Computed values

When GaAlBAs3 (P3m1, #156) is calculated with DFT (PBEsol), the V/N is 19.6 Å3/atom. When Sr3SSe2 (P-3m1, #164) (pressure: 2 GPa) is calculated with r2SCAN+D3(BJ), the wavenumber of the lowest-lying optical phonon at the Brillouin zone centre (negative if imaginary) is 88.40 cm-1, the average electronic part of the relative permittivity is 4.674, the direction-averaged n(0) is 2.162 and the double refraction (ne − no) is -0.002. We ran HSE06 hybrid DFT on ScBN2 (P2/m, #10) and found that its near-Fermi-level density of states (DOS, window half-width ≈ 0.4 eV) is 0.084 states/eV per atom. When C2HgN2 (I-42d, #122) (pressure: 2 GPa) is calculated with PET-OMAD-S+D3(BJ) (machine-learned potential), the V/N is 17.2 Å3/atom. Experiment gives C2HgN2 (I-42d) at ambient pressure a volume of 20.64 Å³/atom (diffraction). When ZnS (zinc sulfide) (Pmmn, #59) is calculated with HISS, the theoretical minimum direct band gap is 3.837 eV. Experiment gives ZnS (zincblende, F-43m) a band gap of 3.68 eV (300 K). We ran DFT (PBEsol) on Ga5Al3Sb4As4 (Amm2, #38) and found that its theoretical band gap is 0.19 eV. When θ-tantalum nitride (biaxially strained by -0.75% in the (10-10) plane) is calculated with PET-MAD-S 1.6 (machine-learned potential), the wavenumber of the lowest-lying optical phonon at the Brillouin zone centre (negative if imaginary) is 504.2 cm-1. We ran r2SCAN meta-GGA on 3R-LaCuO2 and found that its V/N is 18.1 Å3/atom. Experiment gives LaCuO2 (R-3m) a volume of 18.10 Å³/atom (diffraction). We ran DFT (PBEsol) on Fr2CsCuF6 (Fm-3m, #225) and found that its heat of formation is -2.25 eV atom⁻¹. We ran DFT (PBEsol) on CsClF6 (R-3) and found that its wavenumber of the lowest-lying optical phonon at the Brillouin zone centre (negative if imaginary) is 36.58 cm-1. When Fr4Ag3AuS4 (C2/m) is calculated with r2SCAN meta-GGA, the electron band mass is 0.36 m0. When BaSrCrTaO6 (F-43m, #216) (pressure: 4 GPa) is calculated with HSE06 hybrid DFT (remark: not the ground state), the maximum spin magnetic moment on a single atom is 2.559 μ_B.